DFT-r2SCAN run on V₂H [P3₂21] finished: formation energy per atom = -0.15 eV per atom
DFT-r2SCAN run on Sr₇Hg₄Cd₃ [P4/mmm] finished: ρ_calc = 6.49 g/cc, formation energy with respect to competing phases = -1 meV per atom, cohesive energy = 1.74 eV per atom, N(EF) = 0.64 per eV per atom
r²SCAN+D4 run on As₂Se₃ [C2/m] finished: formation energy per atom = -0.12 eV per atom [expt.: As2Se3 (P21/c): formation enthalpy -85.9 kJ/mol (at 298 K, by fluorine combustion calorimetry)]
r²SCAN+rVV10 run on Cs2CrP2 [Cmcm] (remark: the magnetic order is undecided) finished: site magnetic moment (max.) = 3.37 μ_B, magnetization = 0.00 T, magnitude of the spin polarization at the Fermi level = 0.0 %, energy change from FM to the most stable non-FM ordering = 0.0 meV per magnetic atom
the RPA on formation and cohesion (on PBEsol's orbitals) run on BaRu₂Si₂ [I4/mmm] finished: cohesive energy E_coh from ACFDT-RPA = 5.26 eV per atom, RPA-calculated E_form = -0.57 eV per atom
DFT-PBE run on EuPtBi [Pnma] finished: ρ_calc = 12.09 g/cc, formation energy with respect to competing phases = -16 meV per atom, cohesive energy = 4.16 eV per atom, N(EF) = 0.94 per eV per atom
LDA against the same mixture run on rhombohedral double perovskite Ba₂BiTaO₆, compare: mixture finished: ΔE_LDA vs. competing-phase mixture = -3 meV per atom
DFT-r2SCAN run on Zr5Sn3O [P63/mcm] finished: magnetization M = 0.00 μB/atom